Computed values

compound & space group & system & functional & result & experiment \\
\hline
orthorhombic GeS & Pnma & - & r²SCANh & unit cell dimension a 10.894 Å; lattice constant b 3.575 Å; cell length c 4.556 Å & a = 10.47, b = 3.64, c = 4.3 Å (295 K, on the paper's own axes) \\
YCo$_{3}$B$_{2}$ & P6/mmm, no. 191 & - & vdW-DF-cx & average volume per atom 10.6 Å^3/atom & volume = 11.18 Å³/atom (diffraction) \\
HoVO$_{4}$ & I4$_{1}$/amd, no. 141 & - & DFT-LDA & second-order elastic constant C$_{33}$ 355 GPa; second-order elastic constant C$_{44}$ 48.9 GPa; second-order elastic constant C$_{66}$ 18.3 GPa & C33 = 310.5 GPa, C44 = 48.5 GPa, C66 = 16.07 GPa \\
Na$_{2}$SrGeS$_{4}$ & R3c, no. 161 & r²SCAN-relaxed geometry & HSE & computed band gap 3.83 eV & band gap = 3.8 eV (powder, optical absorption edge) \\